According to PBE, MnFe2Ni3 in Pmma (-1.5% uniaxial strain along [001]) has a mean density of states in a window of roughly ±0.4 eV centred on EF of 0.972 states/eV per atom, a spin polarization near EF of -28.39 %, a max. atomic spin moment ms of 3.125 μB and a uniaxial tensile stress (negative in compression) of -0.273 GPa.
According to PBEsol, Ag2NiSn in Pmm2 has a cell volume per atom of 16.2 Å3/atom.
According to PBE, beta-Ag8SnSe6 (+1.5% biaxial strain in the (001) plane) has a unit-cell edge length a of 8.225 angstrom, a lattice parameter b of 8.046 angstrom, a c lattice constant of 11.00 angstrom, a mass density of 6.642 g/cm^3, an average nearest-neighbour interatomic distance of 2.612 angstrom and a smallest first-neighbour distance of selenium of 2.557 angstrom. When Ag8SnSe6 (Pmn21) is measured, a = 7.917, b = 7.822, c = 11.045 Å (on the paper's own axes). When unstrained Ag8SnSe6 (Pmn21) is measured, the density is 7.12 g/cm³ (theoretical density from X-ray cell).
At the PBE level, hexagonal WC in P-6m2 (-0.5% biaxial strain in the (0001) plane) shows a cell volume per atom of 10.5 Å3/atom. In experiments on unstrained WC (P-6m2), the volume is 10.38 Å³/atom (diffraction).
According to HSE06, PbCaTi2O6 in P4/mmm has a calculated bandgap energy of 3.30 eV.
According to HSE06@PBE, CdMgGa4O8 in F-43m (+1% biaxial strain in the (001) plane) has a calculated minimum direct band gap of 3.783 eV.
At the r²SCAN+rVV10 level, Pb3Si4C3Ge4 in R3m shows a mean density of states in a window of roughly ±0.4 eV centred on EF of 0.257 states/eV per atom.
At the SevenNet-0+D3(BJ) (machine-learned potential) level, MgBi2TiO6 in R-3 (+1.5% biaxial strain in the (0001) plane) shows a strain energy Es of 4.438 meV atom⁻¹ and an average in-plane stress (tensile positive) of 3.736 GPa.
At the PBEsol+U level, NaLaFeTaO6 in F-43m (at 9 GPa) shows a net magnetic moment μ of 0.50 μB per atom.
At the PBEsol level, MnSe in P63/mmc shows a cell volume per atom of 17.7 Å3/atom. As measured, MnSe (P63mc) has a volume of 24.70 Å³/atom (diffraction).
At the SevenNet-l3i5 (machine-learned potential) level, HfSi2O6 in C2 shows an E_form of -2.97 eV atom⁻¹.
At the PBEsol level, rock-salt HfN in Fm-3m shows a mean density of states in a window of roughly ±0.2 eV centred on EF of 0.300 states/eV per atom and a mean Fermi velocity ⟨vF⟩ of 11.01 10⁵ m/s.
According to PBE, Ag2Cu3NiSn2 in Pm (+1.5% biaxial strain in the (100) plane) (remark: doubtful) has a strain energy Es of 2.511 meV atom⁻¹.
At the PBE+D3(BJ) level, Sn3S4Se2 in Cm (-2.25% biaxial strain in the (001) plane) shows a unit-cell edge length a of 18.90 angstrom, a lattice parameter b of 3.643 angstrom, a c lattice constant of 6.002 angstrom, a mass density of 5.162 g/cm^3, an average nearest-neighbour interatomic distance of 2.593 angstrom and a smallest first-neighbour distance of selenium of 2.667 angstrom.
According to PBE, SiZrO4 in P-4m2 has a cell volume per atom of 10.6 Å3/atom. In experiments on SiZrO4 (I41/amd), the volume is 10.90 Å³/atom (diffraction).
According to PBEsol, rock-salt ScN in Fm-3m (-1% biaxial strain in the (001) plane) has a cell volume per atom of 11.0 Å3/atom. As measured, unstrained ScN (Fm-3m) has a volume of 11.39 Å³/atom (diffraction).